With DFT-r2SCAN, we obtain for CuTaNbSb₃ [I2₁2₁2₁, no. 24] a volume of 19.8 Å^3/atom.
With SevenNet-l3i5 (machine-learned potential), we obtain for Nb₅V₂ [I4/mmm, no. 139] (-1.2% equibiaxial strain in (001)) a volume of 16.7 Å^3/atom.
With DFT-r2SCAN, we obtain for Mn4Ni5 [I4/mmm] (-1.5% biaxial strain in the (001) plane) (remark: not the ground state; doubtful) a volume of 12.1 Å^3/atom.
With DFT-r2SCAN, we obtain for Cu₂ZnZrSe₄ [Aem2, no. 39] a volume of 23.2 Å^3/atom.
Calculations on NbVMo₄ [P2₁/m, no. 11] (-1.2% equibiaxial strain in (001)) with DFT-PBEsol yield a volume of 15.1 Å^3/atom.
Calculations on barium tin oxide (BaSnO₃) [R3̄, no. 148] with BLYP+D3 yield a volume of 17.3 Å^3/atom. In the lab, BaSnO3 (Pm-3m) shows a volume of 13.87 Å³/atom (diffraction).
With BEEF-vdW, we obtain for SrPdGe₃ [I4mm, no. 107] a volume of 21.7 Å^3/atom.
Calculations on C₁₀H₁₆N₂Se₂ [P1̄, no. 2] (under 1 GPa) with rVV10 yield a volume of 9.8 Å^3/atom.
With DFT-PBEsol, we obtain for ordered SrMgSi₀.₅Sn₀.₅ [P2₁/m, no. 11] a volume of 27.3 Å^3/atom.
Calculations on TiPt₈ [I4/mmm, no. 139] with PET-MAD-S 1.6 (machine-learned potential) yield a volume of 15.2 Å^3/atom. Experimentally, it has a volume of 14.96 Å³/atom (diffraction).
With rev-vdW-DF2, we obtain for Bi₃SbSeTe₅ [R3m, no. 160] (under 1 GPa) a volume of 32.3 Å^3/atom.
With DFT-PBEsol, we obtain for Mg3ZnGe2Si2O12 [P1] a volume of 10.6 Å^3/atom.
Calculations on W3MoSe8 [P-6m2] with rev-vdW-DF2 yield a volume of 20.6 Å^3/atom.
With rev-vdW-DF2, we obtain for CuInI₄ [C2/m, no. 12] (under 4 GPa) a volume of 29.3 Å^3/atom.
Calculations on RaCrS2 [P4/nmm] with DFT-r2SCAN yield a volume of 25.5 Å^3/atom.
With PET-OMat-S (machine-learned potential), we obtain for orthorhombic MnAl₆ a volume of 15.3 Å^3/atom.
With DFT-PBEsol, we obtain for Cd₄Sb₂S [I4/mmm, no. 139] a volume of 27.0 Å^3/atom.
With PET-MAD-S 1.6+D3(BJ) (machine-learned potential), we obtain for C₄H₈N₃O₄As [P1, no. 1] a volume of 9.7 Å^3/atom.
Calculations on indium monoselenide (InSe) [C2/m, no. 12] (-1.5% equibiaxial strain in (100)) with rVV10 (remark: doubtful: it relaxed to a cell whose proportions differ from the given one's by over 8%) yield a volume of 27.3 Å^3/atom.
Calculations on ordered HgGe₀.₅Si₀.₅P₂ [I4̄, no. 82] with DFT-PBEsol yield a volume of 21.7 Å^3/atom.
Calculations on C₁₀H₈Br₂Cl₂N₂Pd [P1̄, no. 2] with rVV10 yield a volume of 13.7 Å^3/atom. When it is measured, the volume is 14.00 Å³/atom (150 K, diffraction).
With DFT-PBEsol, we obtain for IrSbS [P2₁/c, no. 14] a volume of 18.9 Å^3/atom. Measurements on IrSbS (Pca21) find a volume of 18.23 Å³/atom (diffraction).
Calculations on LiPS [P2₁/m, no. 11] with r²SCAN+rVV10 (remark: doubtful: it relaxed to a cell whose proportions differ from the given one's by over 8%) yield a volume of 18.4 Å^3/atom.
Calculations on ordered Zn₀.₅Hg₀.₅S₀.₅Se₀.₅ [P3m1, no. 156] (-4.5% equibiaxial strain in (101̄0)) with rVV10+U yield a volume of 24.1 Å^3/atom.
With r²SCAN+D3(BJ), we obtain for PdAu₂F₅ [C2/m, no. 12] (under uniaxial strain of +1% in the [100] direction) a volume of 15.3 Å^3/atom.
With HSE06+D3, we obtain for ordered ScSbSe₁.₅Te₁.₅ [Pm, no. 6] (under 1 GPa) a volume of 27.3 Å^3/atom.
Calculations on Mn₂IrCo₂PdGa₂ [P4̄m2, no. 115] (+2.4% equibiaxial strain in (001)) with DFT-r2SCAN yield a volume of 13.4 Å^3/atom.
With PET-OMAD-S (machine-learned potential), we obtain for In3GaTe3Se [Cm] a volume of 26.8 Å^3/atom.
Calculations on Fe2Co2Ni5 [C2/m] with DFT-PBEsol yield a volume of 10.6 Å^3/atom.
Calculations on Ba₂AgSbO₆ [I4/m, no. 87] with SevenNet-0+D3(BJ) (machine-learned potential) yield a volume of 14.9 Å^3/atom.
With DFT-PBEsol, we obtain for Ir₃Ni₃Cd₂ [Pmmm, no. 47] a volume of 13.8 Å^3/atom.
Calculations on Pb₃Si₁₃ [R3m, no. 160] with DFT-r2SCAN yield a volume of 23.2 Å^3/atom.